{"compound": "CuSn2Sb3", "space_group": "P3m1", "method": "r²SCAN+rVV10", "average volume per atom [Å³/atom]": 27.5}
{"compound": "C15 GdAl2", "method": "DFT-r2SCAN", "average volume per atom [Å³/atom]": 20.4}
{"compound": "Cs2Mg3SnP4", "space_group": "Cm", "method": "HSEsol", "average volume per atom [Å³/atom]": 27.2}
{"compound": "tetragonal MgBeSi2P4", "space_group": "I-4, #82", "method": "DFT-r2SCAN", "average volume per atom [Å³/atom]": 18.8}
{"compound": "cubic Fe2TiSi", "space_group": "Fm-3m, #225", "method": "r²SCAN+rVV10", "average volume per atom [Å³/atom]": 11.2}
{"compound": "Sc3GeN2", "space_group": "C2/m", "method": "DFT-r2SCAN", "average volume per atom [Å³/atom]": 14.2}
{"compound": "cubic Cu3HfTe4", "space_group": "P-43m, #215", "method": "rev-vdW-DF2", "average volume per atom [Å³/atom]": 26.2}
{"compound": "orthorhombic Ho5Ni2Te2", "space_group": "Cmcm, #63", "system": "NSP calculation", "method": "DFT-HSE06", "average volume per atom [Å³/atom]": 25.9}
{"compound": "orthorhombic CaNiIn4", "space_group": "Cmcm, #63", "method": "DFT-PBEsol", "average volume per atom [Å³/atom]": 21.8, "experiment": "volume 22.13 Å³/atom (diffraction)"}
{"compound": "NbCoSn half-Heusler", "method": "DFT-r2SCAN", "average volume per atom [Å³/atom]": 17.4, "experiment": "volume 17.53 Å³/atom (diffraction)"}
{"compound": "cubic ordered Ge0.125Si0.875", "space_group": "P-43m, #215", "method": "r²SCAN+rVV10", "average volume per atom [Å³/atom]": 20.3}
{"compound": "tetragonal Ba4Zr3O10", "space_group": "I4/mmm, #139", "method": "r²SCAN+rVV10", "average volume per atom [Å³/atom]": 15.6}
{"compound": "orthorhombic Sc2Mo3O12", "method": "DFT-HSE06", "average volume per atom [Å³/atom]": 18.4}
{"compound": "monoclinic B2S2O9", "space_group": "C2, #5", "method": "r²SCAN+rVV10", "average volume per atom [Å³/atom]": 10.4}
{"compound": "Ba2ZnO3", "space_group": "C2/c", "method": "r²SCAN0", "average volume per atom [Å³/atom]": 17.2, "experiment": "volume 17.36 Å³/atom (diffraction)"}
{"compound": "cubic Zr3NbO", "space_group": "Pm-3m, #221", "method": "DFT-r2SCAN", "average volume per atom [Å³/atom]": 18.1}
{"compound": "cubic TaMnCo4", "space_group": "F-43m, #216", "method": "DFT-r2SCAN", "average volume per atom [Å³/atom]": 12.3}
{"compound": "Mn3Co4Ge", "space_group": "Im-3m", "method": "DFT-r2SCAN", "average volume per atom [Å³/atom]": 11.5}
{"compound": "rhombohedral CuCrTe2", "space_group": "R3m, #160", "method": "DFT-r2SCAN", "average volume per atom [Å³/atom]": 23.9}
{"compound": "La2RhAu", "space_group": "P21/m", "method": "DFT-r2SCAN", "average volume per atom [Å³/atom]": 26.1}
{"compound": "ZrMoGe", "space_group": "Pnma", "method": "DFT-r2SCAN", "average volume per atom [Å³/atom]": 17.5}
{"compound": "Mn8Co", "space_group": "I4/mmm", "method": "DFT-r2SCAN", "average volume per atom [Å³/atom]": 14.1}
{"compound": "orthorhombic FeTi2O5", "space_group": "Cmcm, #63", "method": "r²SCAN+U", "average volume per atom [Å³/atom]": 11.6, "experiment": "volume 11.62 Å³/atom (diffraction)"}
{"compound": "hexagonal SrSn3O4", "space_group": "P-62c, #190", "method": "DFT-r2SCAN", "average volume per atom [Å³/atom]": 18.2}